| Formula | Symmetry | lab value | Functional | Remark | Magnetic moment per atom [μ_B/atom] |
|---|---|---|---|---|---|
| Co₅Fe₄ | I4/mmm | - | DFT-r2SCAN | - | 2.3 |
| ScSe₃Y | Cmcm | - | r2SCAN+rVV10 | - | 0.0 |
| SbSe | P-3m1 | - | r2SCAN+rVV10 | - | 0.0 |
| Al₂Cl₆Tc | Fm-3m | - | DFT-r2SCAN | - | 0.0 |
| Mg₆SeTe₅ | C2/m | - | DFT-HSE06 | - | 0.0 |
| AgScTe₂ | P-42₁m | - | DFT-r2SCAN | - | 0.0 |
| As₂STe₂ | P2₁/c | - | r2SCAN+rVV10 | - | 0.0 |
| CuNpTe₂ | P2₁/c | - | DFT-r2SCAN | - | 1.0 |
| Li₆O₄Zn | P4₂/nmc | - | DFT-r2SCAN | - | 0.0 |
| BaCdO₂ | Pnma | - | DFT-r2SCAN | - | 0.0 |
| AlSb₂Ti₅ | I4/mcm | - | DFT-r2SCAN | - | 0.0 |
| ordered DyOI₀.₅Br₀.₅ | P4mm | - | r2SCAN+rVV10 | 4f moments left out | 0.0 |
| hexagonal antiperovskite Ba₃BiN | - | - | DFT-r2SCAN | - | 0.0 |
| rubidium lithium molybdate (RbLiMoO₄) | Cc | - | DFT-r2SCAN | - | 0.0 |
| Cr4ZnGaC2 | P-6m2 | - | DFT-PBEsol | - | 0.0 |
| Hf₄N₅Na | Immm | - | DFT-r2SCAN | - | 0.0 |
| NaCl-type rubidium iodide | - | - | r2SCAN+rVV10 | - | 0.0 |
| Pd16S7 | I-43m | - | DFT-r2SCAN | - | 0.0 |
| B₄Nb₂Ta | Immm | - | DFT-r2SCAN | - | 0.0 |
| AgSc₂Si₂ | P4/mbm | - | DFT-r2SCAN | - | 0.0 |
| Sc3Rh4Zn | R-3m | - | DFT-r2SCAN | - | 0.0 |
| N₃Y₂Zr₂ | R-3m | - | DFT-PBEsol | - | 0.0 |
| Ca2HgTl | Amm2 | - | DFT-r2SCAN | - | 0.0 |
| Ag₂S₃SiTeZn | Cm | - | DFT-r2SCAN | - | 0.0 |
| Hf5Te4 | I4/m | - | r2SCAN+rVV10 | - | 0.0 |
| Na₂O₇TeU | Imma | - | DFT-r2SCAN | - | 0.0 |
| CaHfNi2 | Fm-3m | - | DFT-r2SCAN | - | 0.0 |
| LaRh2P2 | P4/nmm | - | DFT-r2SCAN | - | 0.0 |
| Sc₄YZr | Amm2 | - | DFT-PBEsol | - | 0.0 |
| Co₄CuTi₃ | P4/mmm | - | DFT-r2SCAN | the magnetic order is undecided | 0.2 |
| iron monoboride (FeB) | Cmcm | FeB (Pnma): saturation moment per atom 0.549 μB (powder, magnetometry) | DFT-r2SCAN | - | 1.0 |
| CaNi3Al2 | P6/mmm | - | DFT-r2SCAN | - | 0.0 |